Nb$_{2}$O$_{5}$ (Pmm2), (010) plane strained biaxially by +1%; LDA; electron effective mass m*: 0.56 mₑ [observed: unstrained Nb2O5 (phase not stated): electron mass = 3 m_e (density-of-states)]
LaBi$_{2}$FeO$_{6}$ (R3); PET-OMat-S (machine-learned potential); C11: 137.9 GPa; C12: 114.6 GPa; C13: 50.26 GPa; C33: 99.20 GPa; C44: 25.27 GPa
Cd$_{2}$AsI (P-6m2), at a pressure of 2 GPa; r2SCAN; average DOS within approximately ±0.2 eV of the Fermi level: 0.185 states/eV per atom; Fermi-surface average of v$_{F}$: 4.923 10⁵ m/s
Mg$_{6}$S$_{2}$Se$_{3}$Te (P3m1); PBEsol; volume: 26.0 Å^3/atom
IrPd$_{3}$ (P-6m2), at the lattice parameters of IrRh$_{3}$; LDA; mean nearest-neighbor separation: 2.658 Å; average distance from the Pd site to its 12 nearest neighbors: 2.670 Å
SnSiO4 (P2); PBE; E$_{f}$: -2.04 eV/atom
K$_{3}$Mo$_{2}$O$_{7}$I (P6$_{3}$/mmc); PBEsol; volume: 19.4 Å^3/atom
SnHfO$_{3}$ (R-3), (0001) biaxial strain, ε$_{∥}$ = -4.5%, ε$_{⊥}$ = 0; rev-vdW-DF2; mean nearest-neighbor separation: 2.067 Å; minimum first-shell coordination distance d$_{min}$ of O: 2.050 Å; maximum distance from O to its first-shell neighbors: 2.134 Å
ε-FeSi-type NiSi; PBE; volume: 11.6 Å^3/atom [observed: NiSi (Pnma): volume = 12.10 Å³/atom (diffraction)]
ordered NbS$_{0.75}$Se$_{1.25}$ (P3m1), (0001) plane strained biaxially by +3%; GFN1-xTB (tight binding); volume: 17.5 Å^3/atom
Li$_{2}$Mg$_{2}$CO (R3m), at a pressure of 1.5 GPa; MACE-MPA-0+D3(BJ) (machine-learned potential); volume: 10.8 Å^3/atom
VZn$_{3}$ (Pm-3m); LDA; average DOS within approximately ±0.2 eV of the Fermi level: 0.451 states/eV per atom; Fermi-surface average of v$_{F}$: 3.866 10⁵ m/s
LiBiSe2 (P4mm); HSE06 (remark: doubtful: the step to a band edge, which was taken from another method's bands, may not hold here); calculated band gap E$_{g}$: 0.68 eV
CsCdClI$_{2}$ (Pmmm), (010) plane strained biaxially by +0.5%; HSE06@PBE; calculated band gap E$_{g}$: 2.53 eV
MnFePtNi$_{9}$ (P4mm); r2SCAN (remark: doubtful: it includes the strain energy of another functional's geometry); E$_{f}$: -0.13 eV/atom
MoCoAl$_{10}$ (R-3); PET-OMat-S (machine-learned potential); volume: 15.1 Å^3/atom
SnGeSiS$_{6}$ (Cc), at a pressure of 2 GPa; PBE; electron effective mass m*: 0.50 mₑ
defect chalcopyrite ZnIn$_{2}$Se$_{4}$, (001) biaxial strain, ε$_{∥}$ = +2%, ε$_{⊥}$ = 0; HSE06@PBE; calculated band gap E$_{g}$: 1.68 eV [observed: unstrained ZnIn2Se4 (defect chalcopyrite, I-4): band gap = 1.82 eV (298 K)]
LiPb (Fdd2); PBEsol; E$_{f}$: -0.24 eV/atom [observed: LiPb (ζ): formation enthalpy = -61.2 kJ/mol]
SnSSe, nanosheet, uniaxial strain of +2.25% in the sheet plane, transverse to the shortest primitive vector, no Poisson relaxation; HSE06@PBE; VBM depth below vacuum: 6.63 eV
BiOCl, nanosheet; PBEsol; VBM depth below vacuum: 7.34 eV
HSe (P41212); r²SCAN+D3(BJ); bulk modulus B$_{0}$: 11 GPa
In$_{6}$PAs$_{3}$Sb$_{2}$ (Cm); PBEsol; E$_{f}$: -0.02 eV/atom
ε-Fe, -1.5% [11-20] uniaxial strain; r2SCAN (remark: doubtful); average DOS within approximately ±0.2 eV of the Fermi level: 1.194 states/eV per atom; Fermi-surface average of v$_{F}$: 3.752 10⁵ m/s